- cubic antiperovskite Ba3SnO, under uniaxial strain of +3% in the [001] direction: WC (remark: without LO-TO splitting) ω_max(Γ) 193 cm^-1
- Ba3CaPb2O8 (P-3m1): PBEsol (remark: doubtful: two programs disagree under PBEsol; without LO-TO splitting) ω_max(Γ) 685 cm^-1
- CrW2CN2 (I4/mmm): PBEsol (remark: without LO-TO splitting) ω_max(Γ) 618 cm^-1
- SrLa2TiO6 (R-3): PBEsol (remark: without LO-TO splitting) ω_max(Γ) 655 cm^-1
- Nb3Mo3PbGe (R3): PET-OMAD-S (machine-learned potential) (remark: without LO-TO splitting) ω_max(Γ) 234 cm^-1
- CsNiIrCl6 (P312): PBEsol (remark: without LO-TO splitting) ω_max(Γ) 338 cm^-1
- KCaSbBr2Cl4 (C2): PBEsol (remark: without LO-TO splitting) ω_max(Γ) 247 cm^-1
- BaZrSn2O7 (C2): PBEsol (remark: without LO-TO splitting) ω_max(Γ) 772 cm^-1
- ordered Y2Se0.5Te2.5 (C2/m): PBEsol (remark: without LO-TO splitting) ω_max(Γ) 200 cm^-1
- C2H6Hg2O6S2 (C2/c), at 3 gigapascals: MACE-MPA-0+D3(BJ) (machine-learned potential) (remark: without LO-TO splitting) ω_max(Γ) 3112 cm^-1
- TiNb2Cu (P4mm): PET-OMat-S (machine-learned potential) (remark: without LO-TO splitting) ω_max(Γ) 239 cm^-1
- Mg2Pb (Fm-3m): r²SCAN (remark: without LO-TO splitting) ω_max(Γ) 216 cm^-1
- SiO2 (I41/amd), under uniaxial strain of +1% in the [100] direction: PBEsol (remark: without LO-TO splitting) ω_max(Γ) 1232 cm^-1; vs lab value: unstrained SiO2 (P42/mnm): highest zone-centre phonon 966.2 cm⁻¹ (Raman)
- ordered TiGa0.5Al1.5 (R-3m): PET-MAD-S 1.6 (machine-learned potential) (remark: without LO-TO splitting) ω_max(Γ) 554 cm^-1
- BaZnBiSb (I4/mmm): PET-OMat-S (machine-learned potential) (remark: without LO-TO splitting) ω_max(Γ) 160 cm^-1
- PdNi3Si2 (P-6m2): PET-OMat-S (machine-learned potential) (remark: without LO-TO splitting) ω_max(Γ) 395 cm^-1
- Cs2FeSe2 (Ibam): PBEsol (remark: without LO-TO splitting) ω_max(Γ) 238 cm^-1
- Ba2PbWO6 (C2/m): optB88-vdW (remark: without LO-TO splitting) ω_max(Γ) 766 cm^-1
- Ag8Zr (I4/mmm): r²SCAN (remark: without LO-TO splitting) ω_max(Γ) 170 cm^-1
- ordered KAlS1.5Te0.5 (C2): PET-OMat-S (machine-learned potential) (remark: without LO-TO splitting) ω_max(Γ) 423 cm^-1
- C23H11F5O2S2 (P-1), at 0.5 gigapascals: HSE06+D3(BJ) (remark: doubtful: the cell isn't fully relaxed; without LO-TO splitting) ω_max(Γ) 3296 cm^-1
- CaLaScCu6 (P6/mmm): PET-OMat-S (machine-learned potential) (remark: without LO-TO splitting) ω_max(Γ) 245 cm^-1
- Co6BGe2 (P-62m): PET-OMat-S (machine-learned potential) (remark: without LO-TO splitting) ω_max(Γ) 606 cm^-1
- Fe5Co2Pt (R3m): MACE-MPA-0 (machine-learned potential) (remark: without LO-TO splitting) ω_max(Γ) 253 cm^-1